DFT results

compound  space group  system  functional  remark  result  experiment
Nb4C3  R-3m, rhombohedral  (11-20) surface plane, 4.7 Å thick layer  GGA-PBEsol  -  mean distance to the closest neighbouring atom 2.065 Å; slab thickness between the outermost nuclei 3.191 Å; shortest interatomic distance 1.991 Å  -
InGaAs2  P3m1, trigonal  (11-20) surface plane, 8.3 Å thick layer  r2SCAN0  -  calculated band-gap energy 2.73 eV  Ga0.5In0.5As (alloy): band gap 0.8 eV (polycrystal, 100 K, direct, n = 5e16 to 2.5e18 cm-3, photoconductivity)
FeB-type TiSi  -  -  GGA-PBE  -  N(E) within ~0.4 eV of EF 0.398 states/eV per atom  -
BaPd2PAs  P4/mmm, tetragonal  -  GGA-PBEsol  -  elastic constant C44 27.04 GPa  -
NbMnP  Pnma, orthorhombic  (010) surface plane, 5.4 Å thick layer  GGA-PBEsol  -  work function Φ 4.44 eV  -
Bi2Te2Se  R-3m, rhombohedral  two-dimensional (2D) nanosheet, number of layers: 3  PBE+D3(BJ)  -  conduction band minimum below the vacuum level 4.62 eV  -
ZrO2  Pca21  (100) surface, 10.5 Å film  GGA-PBEsol  doubtful: a label or description may not fit the structure that was computed  E_surf 1.41 J/m2  ZrO2 (monoclinic, P21/c): mean surface energy 1.9 J/m² (surface enthalpy, derived from experimental data)
CsRbSiBrI5  Imm2, orthorhombic  (010) surface plane, 4.0 Å thick layer  GGA-PBEsol  -  mean distance to the closest neighbouring atom 2.839 Å; slab thickness between the outermost nuclei 3.833 Å; shortest interatomic distance 2.410 Å  -
vacancy-ordered double perovskite Cs2PbCl6  Fm-3m  (110) surface, 3.8 Å film  MACE-MPA-0+D3(BJ) (machine-learned potential)  -  E_surf 0.18 J/m2  -
MgZnGe2Sb4  I-4  neutral Ge vacancy (site 2 of 2), 32-atom cell  HSEsol  doubtful  M_tot per cell 0.000 μB  -
Ge15P  Fmm2, orthorhombic  middle dopant pair  AM05  -  N(E) within ~0.4 eV of EF 0.206 states/eV per atom  -
NaLiTaNbO6  C2, monoclinic  -  GGA-PBEsol  doubtful: the cell and its end members may not have kept one structure  mixing energy relative to Li2TaNbO6 and Na2TaNbO6 in the C2 structure -1.115 meV/atom  -
3R-WS2  -  two-dimensional (2D) nanosheet, number of layers: 5  PBE+D3(BJ)  doubtful  valence band maximum below the vacuum level 4.84 eV  WS2 (R3m): ionisation energy 5.74 eV (film, 1 layer)
LiNiO6I  P312  -  PET-MAD-S 1.6 (machine-learned potential)  -  VRH shear modulus G 38.68 GPa; polycrystalline Young's modulus (Hill) 98.92 GPa; elastic constant C11 251.7 GPa; elastic constant C12 85.70 GPa; elastic constant C13 12.94 GPa; elastic constant C33 79.25 GPa  -
ilmenite-type LiTaO3  R-3  (0001) surface, 14.5 Å film  SevenNet-0 (machine-learned potential)  -  E_surf 0.27 J/m2  -
Ta3CN2  Amm2, orthorhombic  (010) surface plane, 9.2 Å thick layer  WC  -  N(E) within ~0.2 eV of EF 0.494 states/eV per atom  -
Al2Cu  C2/m, monoclinic  (001) surface plane, 18.0 Å thick layer  r2SCAN+rVV10  -  work function Φ 4.24 eV  -
InAlPAs  R3m, rhombohedral  (11-20) surface plane, 6.2 Å thick layer  HSE06@PBE  -  calculated band-gap energy 1.13 eV  -
HfPtS4  P2/m, monoclinic  two-dimensional (2D) nanosheet, layer number N = 1  PBE0@PBE  -  conduction band minimum below the vacuum level 4.64 eV  -
Te2GeO6  P21/c, monoclinic  (010) surface plane, 13.8 Å thick layer  PW91  -  valence band maximum below the vacuum level 6.82 eV  -
Ga3PAsSb  Imm2, orthorhombic  -  PET-OMat-S+D3(BJ) (machine-learned potential)  -  compression modulus 63 GPa  -
rhombohedral MoS2  -  -  DFT-LDA  -  calculated band-gap energy 0.68 eV  -
ThOSe  P4/nmm, tetragonal  (100) surface plane, 6.0 Å thick layer  GGA-PBEsol  -  valence band maximum below the vacuum level 4.70 eV  -
Au4PbBi  F-43m  neutral Pb interstitial, 24-atom cell, from the pure elements  GGA-PBE  -  energy of formation 2.28 eV  -
KRbLa2Sn4O12  I4/mmm, tetragonal  -  GGA-PBE  -  CBM effective mass 0.19 mₑ  -
L12 NbCo3  Pm-3m, cubic  -  GGA-PBE  -  N(E) within ~0.4 eV of EF 1.039 states/eV per atom  -
TiN  -  (001) surface plane, 6.3 Å thick layer  GGA-PBEsol  -  work function Φ 2.96 eV  TiN (Fm-3m): work function 3.74 eV (approximate value)
Cd2SeTe  R3m  (11-20) surface, 6.7 Å film  GGA-PBEsol  -  E_surf 0.31 J/m2  -
rock-salt LaSe  Fm-3m, cubic  (110) surface plane, 8.5 Å thick layer  r2SCAN+D3(BJ)  -  N(E) within ~0.2 eV of EF 0.686 states/eV per atom  -
Li2AgCl3  Immm, orthorhombic  neutral Ag self-interstitial (Ag(i)), 30-atom supercell  GGA-PBEsol  -  max. displacement of host atoms 0.712 Å  -
AlB2  P6/mmm  (10-11) surface, 12.2 Å film  GGA-PBEsol  -  mean distance to the closest neighbouring atom 1.905 Å; slab thickness between the outermost nuclei 10.52 Å; shortest interatomic distance 1.708 Å  -
β-HgS  -  neutral S self-interstitial (S(i)), 32-atom supercell, Hg-rich conditions  r2SCAN+D3(BJ)  doubtful: it includes the strain energy of another functional's geometry  energy of formation 1.62 eV  -